Simulation summary

With HSE, we obtain for Ta3Ac2Na3O12 (#148) a magnetization M of 0.00 Bohr magnetons per atom.
Calculations on CaB2S4 (#82) with r2SCAN+rVV10 yield an atomic volume of 17.6 Å³/atom.
With GW (G0W0@r2SCAN), we obtain for calcium imide (#62) a calculated bandgap of 4.08 eV.
With HSE, we obtain for PtK4Se5 (#25) a calculated smallest direct gap of 2.15 eV.
With r2SCAN+rVV10, we obtain for TlP4F (P21/m) a theoretical density of 4.85 g/cm^3, a decomposition energy (negative if stable) of 44 meV per atom and a crystal binding energy relative to isolated atoms of 3.51 eV per atom.
With r2SCAN+rVV10, we obtain for Ca2Ge2ICl5 (P-3m1) a theoretical density of 3.05 g/cm^3, a decomposition energy (negative if stable) of 46 meV per atom and a crystal binding energy relative to isolated atoms of 3.89 eV per atom.
Calculations on Mn4MgLa4I (#83) with GGA-PBE yield a ΔHf of 0.11 eV per atom.
Calculations on Cu2B2SeS3 (#17) with r²SCAN yield a ΔHf of -0.37 eV per atom.
In experiments on BiCrO3 (C2/c), the saturation moment per atom is 0.01 μB (in a saturating field, approximate weak net moment of antiferromagnet, below 120 K). With r2SCAN+U, we obtain for BiCrO3 (Pnma) a magnetization M of 0.00 Bohr magnetons per atom.
With r²SCAN, we obtain for rhombohedral silver bismuth selenide a magnetization M of 0.00 Bohr magnetons per atom.
Calculations on Ni3Mg5Li2O10 (#2) with r²SCAN yield a Young's modulus of 271 GPa.
Calculations on SrMn3CuAs3 (Pmm2) with r²SCAN yield an atomic volume of 20.1 Å³/atom.
Calculations on platinum(II) iodide (#148) with HSE yield a calculated smallest direct gap of 2.15 eV.
Calculations on Cr3Ni2Si (I41/a) (double counting: fixed, kelvin: 600) with PBEsol+DMFT at 600 K with a fixed double counting yield a magnetic-ion contribution to the states at the poorer edge of the DMFT gap (0 if there is no gap or a wide band sets it) of 0.0 %.
With r2SCAN+rVV10, we obtain for Mn3Cs2Se4 (#72) an atomic volume of 28.9 Å³/atom.
Measurements on PbWO4 (I41/a) find a formation enthalpy of -1121 kJ/mol (298 K, Kubaschewski's thermochemical tables). With HSE, we obtain for PbWO4 (Cmc21) a ΔHf of -1.81 eV per atom.
With r²SCAN, we obtain for V5Ge3 (#140) a magnetization M of 0.00 Bohr magnetons per atom.
Calculations on ordered Sr0.25Ca0.75S (#65) with HSEsol yield a magnetization M of 0.00 Bohr magnetons per atom.
With r2SCAN with spin-orbit coupling, we obtain for NaTl2IrF6 (Fm-3m) a spin-orbit split-off energy ΔSO (r2SCAN) of 0.734 eV, a r²SCAN spin-splitting energy ΔE at the VBM of 0.000 meV, a valence-band-edge Rashba constant calculated with r²SCAN of 0.00 eV Å, a conduction-band-edge spin splitting calculated with r²SCAN of 0.000 meV and a Rashba coupling strength αR at the bottom of the conduction band in r2SCAN of 0.00 eV Å.
Calculations on PdHfF6 (R-3) with r²SCAN yield a ΔHf of -3.04 eV per atom.
Calculations on Pt2Ni3Ca (#191) with r²SCAN yield a maximum atomic magnetic moment μ_max of 0.76 μB, a saturation magnetization of 0.30 T, a Fermi-level spin polarization magnitude of 58 % and a min(E_non-FM) − EFM of 18.5 meV per magnetic atom.
Experiment gives NbN (phase not stated) a formation enthalpy of -56.2 kcal/mol (298 K). Calculations on niobium nitride (#189) with r²SCAN yield a ΔHf of -1.34 eV per atom.
With r2SCAN+rVV10, we obtain for Ru4FeZrGe2 (#141) a calculated bandgap of 0.00 eV.
Calculations on Zn2MgNd (#225) with GGA-PBE yield a K0 of 57 GPa.
Calculations on Mn3CaBa3O9 (#187) with r2SCAN+U yield a maximum atomic magnetic moment μ_max of 4.11 μB, a saturation magnetization of 0.00 T and a min(E_non-FM) − EFM of -83 meV per magnetic atom.
With r2SCAN+U, we obtain for Mg2NiFeO4 (Imma) a theoretical density of 4.96 g/cm^3 and a decomposition energy (negative if stable) of 45 meV per atom.
Experimentally, CoPS (pyrite-type derivative, tetragonal) has a band gap of 0.4 eV (298 K). With DD-RSH-CAM, we obtain for cobalt phosphosulfide (#29) a calculated bandgap of 2.23 eV.
Calculations on Ta2BaK2O7 (#139) with r²SCAN yield a ΔHf of -2.99 eV per atom.
Calculations on La3YN2Te3 (Cm) with r2SCANh yield a calculated smallest direct gap of 2.07 eV, a theoretical density of 6.00 g/cm^3 and a decomposition energy (negative if stable) of 42 meV per atom.
With r²SCAN, we obtain for PtSrB (#198) an atomic volume of 18.6 Å³/atom.
Experimentally, Ti2Sn (P63/mmc) has a volume of 17.81 Å³/atom (diffraction). With GGA-PBE, we obtain for Ti2Sn (P63/mmc) an atomic volume of 18.4 Å³/atom.
Calculations on ZnPdEu (#62) with r²SCAN yield an atomic volume of 20.9 Å³/atom.